Computed values

triclinic KGa$_2$I$_3$Br$_4$ (P1); r2SCAN+rVV10; volume per atom: 36.1 Å³/atom
tetragonal In$_4$SiO$_4$ (I4$_1$/a); r²SCAN; volume per atom: 18.7 Å³/atom
cubic Mg$_6$HfO$_8$ (Fm-3m); r²SCAN; volume per atom: 10.5 Å³/atom
rhombohedral ZrTaCN (R3m); r²SCAN; volume per atom: 11.8 Å³/atom
Ir2BeB2 (I4/mmm); r²SCAN; volume per atom: 10.9 Å³/atom
tetragonal TiH$_4$As$_2$O$_9$ (I4); r²SCAN; volume per atom: 10.5 Å³/atom
hexagonal KAu$_5$ (P6/mmm); r²SCAN; volume per atom: 21.4 Å³/atom; vs experiment: volume = 20.75 Å³/atom (diffraction)
monoclinic K$_2$Mg$_2$TeO$_6$ (C2/m); r²SCAN; volume per atom: 13.8 Å³/atom